Ru2PrB2 in Fddd by DFT (r2SCAN) → volume 14.9 Å³ per atom
YRb3As2 in Ibam by r²SCAN+rVV10 → volume 39.0 Å³ per atom
LuMg2 in P4/nmm by DFT (PBE) → volume 24.9 Å³ per atom
DyRu2SiC in Cmcm by DFT (r2SCAN) → volume 14.9 Å³ per atom
Co2EuP2 in I4/mmm by DFT (r2SCAN) → volume 15.4 Å³ per atom
CuGd in Cmcm by DFT (r2SCAN) → volume 22.0 Å³ per atom [lab value: CuGd (Pm-3m): volume = 21.47 Å³/atom (diffraction)]
Ge3Ir2Te3 in R-3 by DFT (r2SCAN) → volume 22.8 Å³ per atom
Bi8Sm3LaO18 in Cm by DFT (r2SCAN) → volume 17.6 Å³ per atom
HfPbS3 in Pnma by r²SCAN+rVV10 → volume 23.5 Å³ per atom [lab value: volume = 23.40 Å³/atom (diffraction)]
Ni2RbAs2 in I4/mmm by DFT (r2SCAN) → volume 21.4 Å³ per atom
Ni4GeSi in Pmn2_1 by DFT (r2SCAN) → volume 11.1 Å³ per atom
Y3ThP4 in Cmmm by DFT (r2SCAN) → volume 23.6 Å³ per atom
AlBe4Fe in F-43m by DFT (r2SCAN) → volume 9.1 Å³ per atom
SnTl2O3 in Cmcm by DFT (r2SCAN) → volume 18.9 Å³ per atom
BaTh4IrPt4 in Cmcm by r²SCAN+rVV10 → volume 25.0 Å³ per atom
Sr3AlO4F in I4/mcm by r²SCAN+rVV10 → volume 14.0 Å³ per atom
ZnYCsSe3 in Cmcm, spin-restricted by r²SCAN+rVV10 → volume 29.6 Å³ per atom [lab value: ZnYCsSe3 (Cmcm): volume = 29.82 Å³/atom (153 K, diffraction)]
PdNa in Pm-3m by DFT (PBE) → volume 18.7 Å³ per atom
α-beryllium nitride by DFT (r2SCAN) → volume 6.7 Å³ per atom [lab value: volume = 6.75 Å³/atom (diffraction)]
NbRuAs in Pnma by DFT (PBEsol) → volume 15.1 Å³ per atom
CrCaBa2O6 in Fm-3m by DFT (r2SCAN) → volume 13.8 Å³ per atom
NiScY in P-62m by DFT (PBE) → volume 21.4 Å³ per atom
Lu5Li4Po6Te4 in P-3m1 by r²SCAN+rVV10 → volume 29.5 Å³ per atom
Mo2SrN3 in P-6m2 by DFT (r2SCAN) → volume 11.4 Å³ per atom
LiSi11BO24 in P1 by DFT (r2SCAN) → volume 20.6 Å³ per atom
Tl2TiO3 in Cmcm by r²SCAN+rVV10 → volume 17.4 Å³ per atom
scheelite-type yttrium orthovanadate in I4_1/a by r²SCAN+rVV10 → volume 11.7 Å³ per atom [lab value: YVO4 (I41/amd): volume = 13.28 Å³/atom (diffraction)]
HfCeN2 in R-3m by hybrid DFT (HSE06) → volume 13.8 Å³ per atom
PdBa3O in Pnma by r²SCAN+rVV10 → volume 29.4 Å³ per atom
Ca2Au2Pb in P4/mbm by DFT (PBE) → volume 25.7 Å³ per atom [lab value: volume = 24.72 Å³/atom (293 K, diffraction)]
Cr3GeC in Cmcm by DFT (r2SCAN) → volume 11.8 Å³ per atom
Co3Lu2Si5 in P4/mnc by DFT (PBEsol) → volume 13.7 Å³ per atom